First-principles data

[MACE-MPA-0 (machine-learned potential)] Mg₂HgZnO₄ (space group Imm2, orthorhombic): average volume per atom = 12 Å^3/atom
[PBE+D3(BJ)] Bi3Se4 (space group R-3m): average volume per atom = 28 Å^3/atom; vs experiment: volume 29.67 Å³/atom (diffraction)
[r²SCAN] titanium orthosilicate (space group F4̄3m, cubic): average volume per atom = 20 Å^3/atom
[GGA-PBEsol] Be₅S₄Se (space group I4̄m2, tetragonal): average volume per atom = 15 Å^3/atom
[GGA-PBEsol] K₃Mo₂O₇Cl (space group P6₃/mmc, hexagonal): average volume per atom = 18 Å^3/atom
[GGA-PBE] SnCSi (space group Cm, monoclinic): average volume per atom = 17 Å^3/atom
[GGA-PBEsol] PtNi₃GeSi₃ (space group Pm, monoclinic), +2.4% [010] uniaxial strain: average volume per atom = 13 Å^3/atom
[PET-MAD-S 1.6 (machine-learned potential)] YPd₂Si₂ (space group I4/mmm, tetragonal): average volume per atom = 17 Å^3/atom